DFT results

1. AgNbZr (P4/nmm, tetragonal): r2SCAN formation enthalpy -0.07 eV per atom
2. InAlO3 (P63/mmc): r2SCAN formation enthalpy -2.55 eV per atom
3. 1T-VSe2 (P-3m1): r2SCAN (remark: the magnetic order is undecided) net magnetic moment μ 0.36 μB per atom
4. NiErAs (P63/mmc, hexagonal): r2SCAN atomic volume 17.5 Å³/atom
5. CoSc6Te2 (P-62m, hexagonal): r2SCAN calculated energy band gap 0.00 eV
6. (112)-oriented Cu3AsTe4 surface (I-42m, tetragonal): r2SCAN E_surf 0.31 J/m2
7. Fe2Zr4N (Fd-3m, cubic), neutral N vacancy (V_N): r2SCAN vacancy-induced change in total magnetic moment 0.33 μB
8. InKTe2 (I4/mcm, tetragonal): HSE06 atomic volume 35.4 Å³/atom [observed: volume = 33.53 Å³/atom (diffraction)]
9. (21-31)-oriented Pb3Na2Br8 surface (R-3m, rhombohedral): r2SCAN+rVV10 E_surf 0.26 J/m2
10. Ti2HfAs (Cmcm, orthorhombic): r2SCAN density 8.26 g/cm3, E_hull (compound itself excluded from the hull) -17 meV per atom, total density of states (TDOS) at E_F 0.70 per eV per atom
11. MoNb2O6 (P42/mnm, tetragonal): r2SCAN+rVV10 elastic shear modulus 97 GPa, E-modulus 255 GPa
12. (110)-oriented RbCs2SbCl6 surface (Fm-3m, cubic): band alignment (HSE06, as a correction to r2SCAN+rVV10) (remark: the crystal distorts in a learned potential) height of the HSE06 conduction band edge above the water reduction level at pH 7 2.23 eV, HSE06 driving force for water oxidation at pH 7 0.70 eV, min(HER margin, OER margin) at pH = 7 (HSE06, most stable surface) 0.70 eV
13. ZnCo15(CO3)16 (R-3): r2SCAN+U formation enthalpy -1.53 eV per atom
14. La3Cu28SiO48 (P1): r2SCAN+U maximum magnetic moment on an individual atom 0.86 μB, magnetisation μ_0M 0.01 T
15. (001)-oriented GaNiHf4 surface (P4/mcc, tetragonal): r2SCAN E_surf 2.05 J/m2
16. double perovskite WFeCa2O6, element: O, u: W 0: r2SCAN+U with 0 eV on W E_f(V_O) at the surface 5.07 eV